Calculated properties

[PBE] Ba3Er2P4S16 in Pbcn: unit cell dimension b = 10.408 Å, lattice constant c = 12.736 Å; vs measured: a = 19.078, b = 10.241, c = 12.568 Å (293 K, diffraction, on the paper's own axes)
[HSE06] aluminum oxychloride in Pmmn: unit cell dimension b = 3.624 Å, lattice constant c = 8.906 Å; vs measured: a = 3.61, b = 3.62, c = 7.67 Å (diffraction, on the paper's own axes)
[r2SCAN] cesium hydroxide in Cmc2_1: unit cell dimension b = 11.415 Å
[PBEsol] omeiite (OsAs2): unit cell dimension b = 6.188 Å, lattice constant c = 3.008 Å; vs measured: a = 5.412, b = 6.19, c = 3.013 Å (diffraction, on the paper's own axes)
[PBE] Ni3B in Pnma: unit cell dimension b = 6.639 Å, lattice constant c = 4.395 Å; vs measured: a = 5.227, b = 6.613, c = 4.39 Å (powder XRD, on the paper's own axes)
[PBE] NaB15 in Imma: unit cell dimension b = 10.297 Å, lattice constant c = 8.415 Å; vs measured: a = 5.847, b = 10.298, c = 8.415 Å (diffraction, on the paper's own axes)
[r2SCAN] monoclinic strontium aluminate: unit cell dimension b = 8.809 Å, lattice constant c = 8.447 Å, β angle = 93.52 deg; vs measured: a = 8.444, b = 8.822, c = 5.16 Å (298 K, powder diffraction, on the paper's own axes)
[PBEsol] Magnéli phase V5O9: unit cell dimension b = 6.980 Å, lattice constant c = 8.301 Å, β angle = 75.26 deg, interaxial angle gamma = 70.70 deg; vs measured: a = 5.467, b = 7.007 Å (X-ray diffraction, on the paper's own axes)
[PBE] Sr2SnS3F2 in Pnma: unit cell dimension b = 19.098 Å, lattice constant c = 6.028 Å; vs measured: a = 5.936, b = 18.842, c = 5.949 Å (diffraction, on the paper's own axes)
[PBEsol] HoAu3 in Pmmn: unit cell dimension b = 6.009 Å, lattice constant c = 5.074 Å; vs measured: a = 4.966, b = 6.06, c = 5.086 Å (diffraction, on the paper's own axes)
[r2SCAN] B33 ZrNi in Cmcm: unit cell dimension b = 10.024 Å, lattice constant c = 4.042 Å; vs measured: a = 3.262, b = 9.972, c = 4.103 Å (orthorhombic Cmcm, 300 K, powder XRD, on the paper's own axes)
[r2SCAN] RbBa2P5O15 in Pc: unit cell dimension b = 7.329 Å, lattice constant c = 13.938 Å, β angle = 128.49 deg